{"formula": "Cr₂Hf₂C₃", "sg": "R3m", "case": "under biaxial strain of +2% in the (10-10) plane", "xc": "TASK", "remark": "doubtful: the average over energy may be far from the value at the Fermi level itself, and can even change the other way", "density of states within about 0.2 eV of the Fermi level [states/eV per atom]": 0.221}
{"formula": "Co₄AsP₃O₄", "sg": "Cm", "xc": "r2SCAN", "density [g/cm³]": 5.927, "mean distance to the nearest neighbour [Å]": 1.806, "lattice constant a [Å]": 8.379, "lattice constant b [Å]": 6.242, "lattice constant c [Å]": 6.526, "β of the conventional cell [°]": 129.9}
{"formula": "LaCoH₅", "sg": "Immm", "case": "under an applied pressure of 2 GPa", "xc": "PBEsol", "density of states within about 0.2 eV of the Fermi level [states/eV per atom]": 0.110}
{"formula": "V2CoGa", "sg": "Immm", "case": "+1.12% shear strain between [001] and [010]", "xc": "vdW-DF2", "density of states within about 0.2 eV of the Fermi level [states/eV per atom]": 1.099, "mean Fermi velocity [10⁵ m/s]": 2.331, "energy relative to the unstrained cell [meV/atom]": 0.349, "shear stress [GPa]": 0.775}
{"formula": "LiCoSe2", "sg": "R-3m", "xc": "HSE06", "computed smallest direct gap [eV]": 1.982}
{"formula": "Be₄FeGe", "sg": "F-43m", "xc": "AM05", "bulk modulus [GPa]": 159}
{"formula": "W5Se8", "sg": "C2/m", "xc": "r2SCAN", "density [g/cm³]": 10.00, "mean distance to the nearest neighbour [Å]": 2.508, "lattice constant a [Å]": 11.79, "lattice constant b [Å]": 7.248, "lattice constant c [Å]": 8.374, "β of the conventional cell [°]": 134.0}
{"formula": "Sb₂S₂Se", "sg": "Immm", "xc": "r2SCAN", "density [g/cm³]": 4.737, "mean distance to the nearest neighbour [Å]": 2.756, "lattice constant a [Å]": 3.983, "lattice constant b [Å]": 5.450, "lattice constant c [Å]": 12.49, "mean distance from the Sb site to its 6 nearest neighbours [Å]": 2.774}
{"formula": "NiAu", "sg": "R-3m", "xc": "PBEsol", "net moment [μB per atom]": 0.22}
{"formula": "Sr₂SnO₄", "sg": "P2₁/c", "case": "+1.6% uniaxial deformation along [010]", "xc": "HSE06", "computed smallest direct gap [eV]": 4.060, "experimental value": "unstrained Sr2SnO4 (Cmce): optical gap = 4.6 eV (roughly, at an unstated temperature, by optical absorption)"}
{"formula": "In₂Ti₂O₇", "sg": "C2/m", "case": "under biaxial strain of +2% in the (001) plane, other dimensions fixed", "xc": "PBEsol", "remark": "doubtful: two programs disagree under PBEsol", "energy relative to the unstrained cell [meV/atom]": 9.848}
{"formula": "Ir₂Si", "sg": "Fm-3m", "xc": "MACE-MPA-0 (machine-learned potential)", "lowest optical phonon at the zone centre (negative if imaginary) [cm⁻¹]": 139.7}
{"formula": "C₁₀F₈N₂", "sg": "P2₁/c", "xc": "HSE06+D3(BJ)", "computed smallest direct gap [eV]": 4.002}
{"formula": "Pb₂Te₂Se", "sg": "Cmcm", "xc": "HSE06", "computed band gap [eV]": 0.00}
{"formula": "Mn₂V₃Pt₂Ni₃", "sg": "P4/mmm", "xc": "v2-sregTM", "density of states within about 0.2 eV of the Fermi level [states/eV per atom]": 0.904, "spin polarisation near the Fermi level [%]": -11.81, "largest spin moment on one atom [μB]": 3.374}
{"formula": "CsVCl3", "sg": "P63/mmc", "xc": "PBEsol+DMFT", "largest lasting moment of a d shell in the paramagnet [μB]": 2.914, "largest instantaneous moment of a d shell [μB]": 3.005}
{"formula": "BiTlF₆", "sg": "Fm-3m", "case": "-2.4% uniaxial deformation along [001]", "xc": "GLLB-SC", "computed band gap [eV]": 3.57}
{"formula": "LiBa4Bi3O12", "sg": "Im-3m", "case": "-1% uniaxial strain along [111]", "xc": "HSE06", "computed smallest direct gap [eV]": 2.068, "energy relative to the unstrained cell [meV/atom]": 0.835, "uniaxial stress, positive in tension [GPa]": -1.548}
{"formula": "Cs₂CuMnI₅Cl", "sg": "Fmm2", "case": "parallel spins", "xc": "HSE06", "computed band gap [eV]": 0.75}
{"formula": "InGa₂AlAs₄", "sg": "Pm", "case": "-0.75% uniaxial deformation along [100]", "xc": "r2SCAN", "volume [Å³ per atom]": 24.1}
{"formula": "In2Ga2SeTe3", "sg": "R3m", "case": "-1.2% biaxial strain in the (0001) plane", "xc": "r2SCAN", "lattice constant a [Å]": 4.180, "lattice constant c [Å]": 41.96, "density [g/cm³]": 6.520, "mean distance to the nearest neighbour [Å]": 2.930, "shortest distance from In to its first shell of neighbours [Å]": 2.827, "longest distance from In to its first shell of neighbours [Å]": 3.097}
{"formula": "SrAg₂S₂", "sg": "P-3m1", "xc": "LDA", "remark": "doubtful: it includes the strain energy of another functional's geometry", "energy of formation [eV per atom]": -0.96}
{"formula": "Zr2TiPtSe8", "sg": "P2/m", "case": "at 4 GPa", "xc": "r²SCAN+D3(BJ)", "longest distance from Zr to its first shell of neighbours [Å]": 2.664, "change in volume [%]": -8.636}
{"formula": "BaFeS2O8", "sg": "P-3m1", "case": "-0.75% uniaxial strain along [0001]", "xc": "r2SCAN", "largest spin moment on one atom [μB]": 3.594, "energy relative to the unstrained cell [meV/atom]": 0.151, "uniaxial stress, positive in tension [GPa]": -0.443}